At the PBE0 level, tetragonal potassium superoxide in I4/mmm, #139 shows a volume of 17.7 Å³/atom. Measurements on it find a volume of 18.16 Å³/atom (diffraction).
According to optB86b-vdW, skutterudite P₁₂PrRu₄ has an elastic constant C33 of 304 GPa, an elastic constant C44 of 103 GPa and an elastic constant C66 of 103 GPa.
At the BEEF-vdW level, B20 cobalt monosilicide in P2₁3, #198 shows an isotropic shear modulus of 116 GPa, an isotropic Young's modulus of 296 GPa, an isotropic Poisson's ratio of 0.272, an elastic constant C11 of 366 GPa, an elastic constant C12 of 141 GPa and an elastic constant C13 of 141 GPa. Measurements on CoSi (P213) find a C11 of 354.3 GPa (single crystal, 6.5 K, sound velocities) and a C12 of 131.3 GPa (single crystal, 300 K).
At the r²SCAN+D3 level, chalcopyrite silver gallium selenide shows a formation energy of -0.52 eV/atom. In the lab, AgGaSe2 (I-42d) shows a formation enthalpy of -239.4 kJ/mol (298 K, EMF).
At the r2SCAN meta-GGA level, In₃Yb in Pm3̄m, #221 shows a longitudinal speed of sound of 3.28 km/s, a transverse speed of sound of 1.93 km/s and a Debye temperature of 220 K.
At the MACE-MPA-0 (a learned potential that was trained on PBE), at its own relaxed structure and not DFT's level, Co₂SiTi in Fm3̄m, #225 shows a formation energy of -0.66 eV/atom. When Co2SiTi (Fm-3m) is measured, the formation enthalpy is -245.6 kJ/mol (powder, 298 K, high-temperature direct synthesis calorimetry).
At the rev-vdW-DF2 level, α-silver gallium oxide shows a formation energy of -1.34 eV/atom.
At the revTPSS level, B1 tantalum carbide shows an elastic constant C33 of 783 GPa, an elastic constant C44 of 180 GPa and an elastic constant C66 of 180 GPa. As measured, TaC (Fm-3m) has a C44 of 190 GPa (B1, single crystal, neutron data).
According to LC-ωPBE, orthorhombic silicon diselenide (at the r2SCAN+rVV10 geometry) has a calculated band gap of 7.63 eV. Measurements on SiSe2 (phase not stated) find a band gap of 2.4 eV.
At the PBE+D3 level, thallium bismuth telluride in R3̄m, #166 shows a formation energy of -0.29 eV/atom.
At the r2SCAN meta-GGA level, indium(I) iodide in Cmcm, #63 shows a lattice constant a of 4.881 Å, a lattice constant b of 12.883 Å and a lattice constant c of 4.813 Å. Measurements on InI (Cmcm) find a = 4.763, b = 12.781, c = 4.909 Å (diffraction, on the paper's own axes).
At the vdW-DF2 level, yttrium hexaboride in Pm3̄m, #221 shows an isotropic shear modulus of 78.9 GPa, an isotropic Young's modulus of 204 GPa, an isotropic Poisson's ratio of 0.294, an elastic constant C11 of 432 GPa, an elastic constant C12 of 31.6 GPa and an elastic constant C13 of 31.6 GPa. Experimentally, it has a Young's modulus of 383 GPa.
At the BEEF-vdW level, orthorhombic terbium manganite shows a lattice constant a of 5.976 Å, a lattice constant b of 7.409 Å and a lattice constant c of 5.333 Å. As measured, it has a = 5.856, b = 7.401, c = 5.302 Å (diffraction, on the paper's own axes).
At the optB86b-vdW level, 3C-SiC in F-43m shows a volume of 10.5 Å³/atom. In experiments on SiC (F-43m), the volume is 10.35 Å³/atom (diffraction).
At the vdW-DF3-opt2 level, chromium(II) chloride in Pnnm, #58 shows a spin moment of Cr of 3.29 μB. When it is measured, the ordered moment is 3.86 μB (distorted rutile, for Cr).
At the HSE06 hybrid DFT level, In₂Li₂Se₆Si in Cc, #9 shows a calculated band gap of 2.50 eV. In experiments on it, the optical gap is 2.54 eV (at an unstated temperature).